formula; symmetry; case; measured; functional; result
rock salt ThC; -; -; density = 10.64 g/cm³ (X-ray density), cohesive energy = 1435 kJ/mol (heats of formation); r²SCAN+rVV10; "density 10.60 g/cm³; cohesive energy 7.46 eV/atom; states at Fermi level 0.411 per eV per atom"
Sn2OI2; C2/m; -; -; HSE06+D3; theoretical band gap 1.8 eV
Li2Sr2Sn2Te5; P-3m1; -; -; evGW0 from r²SCAN; least direct gap by evGW0 1.47 eV
La5Al3Ti3O18 (lanthanum aluminum titanium oxide); C2/m; -; -; HSE06; net moment 0.0 μB/atom
GdCrO3; Pnma; -; band gap = 3.21 eV (powder, UV-Vis diffuse reflectance); BEEF-vdW; theoretical band gap 1.6 eV
Li2Cr2O7 (lithium chromium oxide); P-1; -; -; HSE06; theoretical least direct gap 3.86 eV
MgScInSe4; Imma; -; -; r²SCAN; electronic permittivity by r2SCAN 6.95
LiAl2SbTe2; I-4m2; -; -; r²SCAN+D4; net moment 0.0 μB/atom
BiSiS3; R-3; -; -; r²SCAN+rVV10; "density 4.55 g/cm³; energy above competing phases 51 meV/atom; cohesive energy 3.87 eV/atom"
Hf2GeN; P63/mmc; (10-11) slab; -; r²SCAN; surface energy 1.5 J/m2
BiSbSiO6; P312; (0001) slab; -; r²SCAN; ionization energy 5.3 eV
Na6AlB26N26H6(BH4)3; P3; -; -; r²SCAN+rVV10; volume 10 Å³/atom
BiInS2; P21/m; -; -; r²SCAN+rVV10; "shear modulus 16 GPa; Young's modulus 43 GPa"
Cu3MnS4 (copper manganese sulfide); P-43m; -; -; r²SCAN; volume 20 Å³/atom
Rb2GeBr4; Pnma; (001) slab; -; r²SCAN; surface energy 0.1 J/m2
Y6GeV5O24; I-4m2; -; -; r²SCAN+U; "density 4.30 g/cm³; energy above competing phases 41 meV/atom"